monoclinic SnPdS4 in C2/m, no. 12 by LDA (remark: without LO-TO splitting) -> top zone-centre optical mode 339 1/cm
tetragonal Al4NAs2Sb in I-4, no. 82 by SevenNet-l3i5+D3(BJ) (machine-learned potential) (remark: without LO-TO splitting) -> top zone-centre optical mode 584 1/cm
orthorhombic SnNi4Y in Cmmm, no. 65 by HSE06 (remark: without LO-TO splitting) -> top zone-centre optical mode 310 1/cm
rhombohedral HfS2 in R-3m, no. 166 by r2SCAN+D3(BJ) (remark: without LO-TO splitting) -> top zone-centre optical mode 336 1/cm [experimental value: HfS2 (P-3m1): highest zone-centre phonon = 338 cm⁻¹ (Raman at room temperature)]
tetragonal InCu2Ni in P4/mmm, no. 123 by r²SCAN (remark: without LO-TO splitting) -> top zone-centre optical mode 230 1/cm
orthorhombic Sn4SrSe5 in Immm, no. 71, uniaxial ε_[010] = -3%, ε_⊥ = 0 by GGA-PBEsol (remark: without LO-TO splitting) -> top zone-centre optical mode 217 1/cm
monoclinic Lu2Si2O7 in C2/m, no. 12, at p = 12 GPa by r²SCAN (remark: without LO-TO splitting) -> top zone-centre optical mode 1149 1/cm
tetragonal Co2TaTiGe2 in P4mm, no. 99 by r²SCAN (remark: without LO-TO splitting) -> top zone-centre optical mode 321 1/cm